Calculations on BaPbTi2O6 [Amm2, No. 38] (at a pressure of 3 GPa) with DFT (PBEsol) (remark: doubtful) yield a harmonic mean of the directional hole effective masses of 0.887 m_e.

With PET-OMat-S (machine-learned potential), we obtain for PrBi2O4I [P4/mmm, No. 123] (at a pressure of 8 GPa) a volume of 17.8 A^3/atom. In the lab, PrBi2O4I (P4/mmm) at ambient pressure shows a volume of 18.94 Å³/atom (diffraction).